compound & space group & case & theory & volume [Å³/atom] & measured \\
\hline
CaPdCuGa & R3m & - & DFT-r2SCAN & 19.8 & - \\
Li$_{4}$SrAs$_{2}$ & R$\bar{3}$m & - & BEEF-vdW & 19.4 & - \\
Zr$_{4}$CN$_{3}$ & Pmmm & - & DFT-HSE06 & 12.1 & - \\
InPO$_{2}$S$_{2}$ & P1 & - & DFT-HSE06 & 22.1 & - \\
Ta$_{5}$Nb$_{3}$Pt$_{2}$ & Amm2 & - & BEEF-vdW & 17.7 & - \\
beta-CoGa & - & - & DFT-r2SCAN & 11.5 & volume 11.98 Å³/atom (diffraction) \\
CaSnTe$_{2}$ & P4/mmm & - & DFT (LDA) & 30.2 & - \\
InGa2NAs2 & Imm2 & - & PET-OMAD-S (machine-learned potential) & 19.9 & - \\
TiNbVW & F$\bar{4}$3m & - & r2SCAN+D3(BJ) & 15.6 & - \\
Rh$_{5}$Zn & P4/mmm & +1.6% (001) biaxial strain & DFT-PBEsol & 13.6 & - \\
BaLa2Cu & P4mm & - & AM05 & 32.4 & - \\
KGaSn & P6$_{3}$/mmc & - & PET-MAD-S 1.6+D3(BJ) (machine-learned potential) & 31.7 & - \\
stannite-type Cu$_{2}$ZnGeSe$_{4}$ & - & uniaxial strain ∥ [100]: -3.6% & SG4 & 21.2 & unstrained Cu2ZnGeSe4 (I-42m): volume 21.73 Å³/atom (diffraction) \\
CdZn$_{4}$Se$_{4}$Te & Imm2 & under 0.5 GPa & Stillinger-Weber (force field) & 24.6 & - \\
Cs$_{3}$AuIBr & Imm2 & - & PET-OMat-S (machine-learned potential) & 54.4 & - \\
SrSn$_{2}$SbAs & C2/m & - & r2SCAN50 & 29.9 & - \\